{"formula": "Cu2InGaO4 (copper indium gallium oxide)", "sg": "P-3m1, #164", "xc": "GGA-PBEsol", "elastic tensor component C33 [GPa]": 414.1, "elastic tensor component C44 [GPa]": 22.62, "Poisson's ratio (Voigt–Reuss–Hill average)": 0.364, "polycrystalline longitudinal elastic wave velocity vl [km/s]": 5.671, "isotropic aggregate VS [km/s]": 2.624, "elastic Debye temperature θD [K]": 381.2}
{"formula": "stishovite (silicon dioxide)", "sg": "P42/mnm, #136", "xc": "GGA-PBE", "elastic tensor component C33 [GPa]": 686.1, "elastic tensor component C44 [GPa]": 223.5, "Poisson's ratio (Voigt–Reuss–Hill average)": 0.206, "polycrystalline longitudinal elastic wave velocity vl [km/s]": 11.42, "isotropic aggregate VS [km/s]": 6.944, "elastic Debye temperature θD [K]": 1135, "experiment": "C33 776 GPa (stishovite (rutile structure), 298 K), C44 252 GPa (stishovite (rutile structure), 298 K), Poisson's ratio 0.204 (ultrasonic sound velocities), longitudinal speed of sound 11.771 km/s (stishovite, single crystal, 298 K, Hill average from single-crystal constants, Brillouin scattering), transverse speed of sound 7.36 km/s (stishovite, 298 K, isotropic average from elastic moduli), Debye temperature 1152 K (stishovite, 298 K)"}
{"formula": "YSc2N3 (yttrium scandium nitride)", "sg": "P-3m1, #164", "xc": "r2SCAN meta-GGA", "elastic tensor component C33 [GPa]": 410.9, "elastic tensor component C44 [GPa]": 145.6}
{"formula": "hcp palladium", "sg": "P63/mmc, #194", "xc": "r2SCAN meta-GGA", "elastic tensor component C33 [GPa]": 272.0, "elastic tensor component C44 [GPa]": 24.76, "Poisson's ratio (Voigt–Reuss–Hill average)": 0.424, "polycrystalline longitudinal elastic wave velocity vl [km/s]": 4.364, "isotropic aggregate VS [km/s]": 1.588, "elastic Debye temperature θD [K]": 217.5, "experiment": "Pd (Fm-3m): Poisson's ratio 0.39 (polycrystal, 295 K), longitudinal speed of sound 4.57 km/s (ultrasonic), Debye temperature 270 K (resistivity, high-temperature value, from about a third of theta to theta); Pd (fcc, Fm-3m): transverse speed of sound 1900 m/s"}
{"formula": "1T-hafnium disulphide", "xc": "DFT-LDA", "elastic tensor component C33 [GPa]": 63.38, "elastic tensor component C44 [GPa]": 18.10, "Poisson's ratio (Voigt–Reuss–Hill average)": 0.214}
{"formula": "6H-SiC", "sg": "P63mc", "xc": "revPBE", "elastic tensor component C33 [GPa]": 530.8, "elastic tensor component C44 [GPa]": 161.3, "Poisson's ratio (Voigt–Reuss–Hill average)": 0.158, "empirically predicted hardness HV [GPa]": 28.18, "polycrystalline longitudinal elastic wave velocity vl [km/s]": 12.14, "isotropic aggregate VS [km/s]": 7.738, "experiment": "C33 560 GPa (6H), C44 168 GPa (6H, 70 to 300 K), Poisson's ratio 0.16 (α (mainly 6H), ceramic, pressureless sintered with B, residual graphite, density 3.163 g/cm3, ultrasonic wave speeds), Knoop hardness 2480 kgf/mm² (6H), longitudinal speed of sound 13260 m/s (6H, 300 K); SiC (phase not stated): transverse speed of sound 7.27 km/s (approximate)"}
{"formula": "BaZrO2Se", "sg": "P4/mmm, #123", "xc": "GGA-PBE", "elastic tensor component C33 [GPa]": 153.5, "elastic tensor component C44 [GPa]": 35.87, "Poisson's ratio (Voigt–Reuss–Hill average)": 0.248, "polycrystalline longitudinal elastic wave velocity vl [km/s]": 5.644, "isotropic aggregate VS [km/s]": 3.268, "elastic Debye temperature θD [K]": 396.1}
{"formula": "gamma-zinc dichloride", "xc": "PBE+D3(BJ)", "elastic tensor component C33 [GPa]": 18.20, "elastic tensor component C44 [GPa]": 9.25, "Poisson's ratio (Voigt–Reuss–Hill average)": 0.280}
{"formula": "BN (boron nitride)", "sg": "P-6m2, #187", "xc": "GFN1-xTB (tight binding)", "elastic tensor component C33 [GPa]": 9.92, "elastic tensor component C44 [GPa]": 0.39}
{"formula": "Cs2HgF4 (cesium mercury fluoride)", "sg": "I4/mmm, #139", "xc": "GGA-PBEsol", "elastic tensor component C33 [GPa]": 63.37, "elastic tensor component C44 [GPa]": 7.53, "Poisson's ratio (Voigt–Reuss–Hill average)": 0.356, "polycrystalline longitudinal elastic wave velocity vl [km/s]": 2.875, "isotropic aggregate VS [km/s]": 1.359, "elastic Debye temperature θD [K]": 162.2}
{"formula": "GaAlAsSb", "sg": "P3m1, #156", "case": "on the lattice of GaAlPSb", "xc": "GGA-PBE", "elastic tensor component C33 [GPa]": 141.4, "elastic tensor component C44 [GPa]": 26.42, "Poisson's ratio (Voigt–Reuss–Hill average)": 0.294, "polycrystalline longitudinal elastic wave velocity vl [km/s]": 4.906, "isotropic aggregate VS [km/s]": 2.650, "elastic Debye temperature θD [K]": 300.7}
{"formula": "CdBrI", "sg": "P-4m2", "xc": "PBE+D3(BJ)", "elastic tensor component C33 [GPa]": 13.95, "elastic tensor component C44 [GPa]": 6.72}
{"formula": "Li8GeO6", "sg": "R-3, #148", "xc": "GGA-PBEsol", "elastic tensor component C33 [GPa]": 191.3, "elastic tensor component C44 [GPa]": 84.18, "Poisson's ratio (Voigt–Reuss–Hill average)": 0.238, "polycrystalline longitudinal elastic wave velocity vl [km/s]": 7.986, "isotropic aggregate VS [km/s]": 4.684, "elastic Debye temperature θD [K]": 771.9}
{"formula": "MgZnSSe", "sg": "R3m, #160", "xc": "GGA-PBE", "elastic tensor component C33 [GPa]": 97.66, "elastic tensor component C44 [GPa]": 18.21}
{"formula": "wurtzite gallium(III) nitride", "sg": "P63mc, #186", "xc": "GGA-PBE", "elastic tensor component C33 [GPa]": 353.6, "elastic tensor component C44 [GPa]": 89.24, "Poisson's ratio (Voigt–Reuss–Hill average)": 0.246, "empirically predicted hardness HV [GPa]": 15.77, "polycrystalline longitudinal elastic wave velocity vl [km/s]": 7.240, "isotropic aggregate VS [km/s]": 4.204, "experiment": "C33 398 GPa (single crystal, 300 K), C44 105 GPa (wurtzite), Poisson's ratio 0.255 (isotropic average of measured elastic constants), microindentation hardness 10.2 GPa (wurtzite), longitudinal speed of sound 7.799 km/s (single crystal, average of measured single-crystal elastic constants), transverse speed of sound 4.444 km/s (single crystal, average of measured single-crystal elastic constants)"}
{"formula": "Li6CSe", "sg": "P-6m2, #187", "xc": "GGA-PBE", "elastic tensor component C33 [GPa]": 87.34, "elastic tensor component C44 [GPa]": 17.25, "Poisson's ratio (Voigt–Reuss–Hill average)": 0.269, "polycrystalline longitudinal elastic wave velocity vl [km/s]": 5.506, "isotropic aggregate VS [km/s]": 3.094, "elastic Debye temperature θD [K]": 427.4}
{"formula": "ScCu2GaO4 (scandium copper gallium oxide)", "sg": "P-3m1, #164", "xc": "GGA-PBEsol", "elastic tensor component C33 [GPa]": 440.7, "elastic tensor component C44 [GPa]": 22.92, "Poisson's ratio (Voigt–Reuss–Hill average)": 0.353, "polycrystalline longitudinal elastic wave velocity vl [km/s]": 6.401, "isotropic aggregate VS [km/s]": 3.054, "elastic Debye temperature θD [K]": 449.2}
{"formula": "MgZn2O3", "sg": "P63mc", "xc": "GGA-PBEsol", "elastic tensor component C33 [GPa]": 187.6, "elastic tensor component C44 [GPa]": 40.03, "Poisson's ratio (Voigt–Reuss–Hill average)": 0.359, "polycrystalline longitudinal elastic wave velocity vl [km/s]": 6.352, "isotropic aggregate VS [km/s]": 2.981, "elastic Debye temperature θD [K]": 438.6}
{"formula": "ScAlN2 (scandium aluminum nitride)", "sg": "P4/mmm, #123", "xc": "DFT-LDA", "elastic tensor component C33 [GPa]": 428.0, "elastic tensor component C44 [GPa]": 212.9}
{"formula": "Nb3S4", "sg": "P63/m", "xc": "GGA-PBEsol", "elastic tensor component C33 [GPa]": 180.3, "elastic tensor component C44 [GPa]": 72.93, "Poisson's ratio (Voigt–Reuss–Hill average)": 0.274, "polycrystalline longitudinal elastic wave velocity vl [km/s]": 5.866, "isotropic aggregate VS [km/s]": 3.275, "elastic Debye temperature θD [K]": 408.1}
{"formula": "NaAgF2 (sodium silver fluoride)", "sg": "P4/mmm, #123", "xc": "BLYP", "elastic tensor component C33 [GPa]": 82.90, "elastic tensor component C44 [GPa]": 19.95, "Poisson's ratio (Voigt–Reuss–Hill average)": 0.343, "polycrystalline longitudinal elastic wave velocity vl [km/s]": 4.142, "isotropic aggregate VS [km/s]": 2.025, "elastic Debye temperature θD [K]": 272.0}
{"formula": "Ga2O3 (gallium(III) oxide)", "sg": "P-3m1, #164", "xc": "GGA-PBE", "elastic tensor component C33 [GPa]": 7.00, "elastic tensor component C44 [GPa]": 8.15, "Poisson's ratio (Voigt–Reuss–Hill average)": 0.372, "polycrystalline longitudinal elastic wave velocity vl [km/s]": 3.653, "isotropic aggregate VS [km/s]": 1.648, "elastic Debye temperature θD [K]": 243.4, "experiment": "Ga2O3 (C2/m): Debye temperature 738 K; Ga2O3 (β, C2/m): Poisson's ratio 0.295 (298 K, Voigt average of measured single-crystal stiffnesses)"}
{"formula": "ScPO4", "sg": "I-4", "xc": "GGA-PBE", "elastic tensor component C33 [GPa]": 65.48, "elastic tensor component C44 [GPa]": 18.97, "Poisson's ratio (Voigt–Reuss–Hill average)": 0.354, "polycrystalline longitudinal elastic wave velocity vl [km/s]": 6.213, "isotropic aggregate VS [km/s]": 2.954, "elastic Debye temperature θD [K]": 352.7}
{"formula": "InAlO3 (indium aluminum oxide)", "sg": "R32, #155", "xc": "DFT-LDA", "elastic tensor component C33 [GPa]": 308.8, "elastic tensor component C44 [GPa]": 89.13, "Poisson's ratio (Voigt–Reuss–Hill average)": 0.307, "polycrystalline longitudinal elastic wave velocity vl [km/s]": 7.501, "isotropic aggregate VS [km/s]": 3.960, "elastic Debye temperature θD [K]": 605.1}
{"formula": "GaSc2N3 (gallium scandium nitride)", "sg": "I4/mmm, #139", "xc": "GGA-PBE", "elastic tensor component C33 [GPa]": 328.6, "elastic tensor component C44 [GPa]": 150.5, "Poisson's ratio (Voigt–Reuss–Hill average)": 0.219, "polycrystalline longitudinal elastic wave velocity vl [km/s]": 8.587, "isotropic aggregate VS [km/s]": 5.150, "elastic Debye temperature θD [K]": 761.2}
{"formula": "wurtzite indium(III) phosphide", "sg": "P63mc, #186", "xc": "DFT-LDA", "elastic tensor component C33 [GPa]": 138.4, "elastic tensor component C44 [GPa]": 27.61, "Poisson's ratio (Voigt–Reuss–Hill average)": 0.296, "empirically predicted hardness HV [GPa]": 5.049, "polycrystalline longitudinal elastic wave velocity vl [km/s]": 4.869, "isotropic aggregate VS [km/s]": 2.622, "experiment": "InP (F-43m): transverse speed of sound 3.08 km/s; InP (cubic, F-43m): Knoop hardness 430 kgf/mm²; InP (zincblende, F-43m): Poisson's ratio 0.369 (single crystal, 300 K, stress and transverse strain within {111} plane, from measured elastic constants, ultrasonic wave velocities), longitudinal speed of sound 5.13 km/s (300 K)"}
{"formula": "HfSe2 (hafnium diselenide)", "sg": "I-42d, #122", "xc": "GGA-PBE", "elastic tensor component C33 [GPa]": 17.85, "elastic tensor component C44 [GPa]": 6.19, "Poisson's ratio (Voigt–Reuss–Hill average)": 0.194, "polycrystalline longitudinal elastic wave velocity vl [km/s]": 1.649, "isotropic aggregate VS [km/s]": 1.016, "elastic Debye temperature θD [K]": 101.4}
{"formula": "In2SeS", "sg": "R3m, #160", "xc": "PBE+D3", "elastic tensor component C33 [GPa]": 33.92, "elastic tensor component C44 [GPa]": 10.62}
{"formula": "WSeTe", "sg": "P-6m2, #187", "xc": "r2SCAN+D3(BJ)", "elastic tensor component C33 [GPa]": 51.13, "elastic tensor component C44 [GPa]": 18.57}
{"formula": "wurtzite cadmium telluride", "xc": "GGA-PBE", "elastic tensor component C33 [GPa]": 63.47, "elastic tensor component C44 [GPa]": 11.32, "Poisson's ratio (Voigt–Reuss–Hill average)": 0.333, "polycrystalline longitudinal elastic wave velocity vl [km/s]": 3.104, "isotropic aggregate VS [km/s]": 1.553, "elastic Debye temperature θD [K]": 157.2, "experiment": "CdTe (F-43m): longitudinal speed of sound 3.08 km/s, Debye temperature 158 K (from elastic constants, from measured elastic constants); CdTe (zincblende, F-43m): Poisson's ratio 0.41, transverse speed of sound 1.7 km/s (300 K)"}
{"formula": "InAlAs2 (indium aluminum arsenide)", "sg": "P-4m2, #115", "case": "on the lattice of InAlP2", "xc": "GGA-PBEsol", "elastic tensor component C33 [GPa]": 122.0, "elastic tensor component C44 [GPa]": 38.27, "Poisson's ratio (Voigt–Reuss–Hill average)": 0.368, "polycrystalline longitudinal elastic wave velocity vl [km/s]": 5.131, "isotropic aggregate VS [km/s]": 2.343, "elastic Debye temperature θD [K]": 277.6}
{"formula": "α-thallium metal", "xc": "GGA-PBE", "elastic tensor component C33 [GPa]": 48.75, "elastic tensor component C44 [GPa]": 8.03, "direction-averaged ωp [eV]": 7.211, "intraband plasma energy for polarisation parallel to the basal plane [eV]": 6.687, "c-axis Drude plasma frequency [eV]": 8.159, "direction-averaged ρλ [10⁻¹⁶ Ω m²]": 11.62, "experiment": "C33 54.9 GPa (α-Tl, hcp), C44 7.27 GPa (alpha, hcp, single crystal, 295 K, adiabatic)"}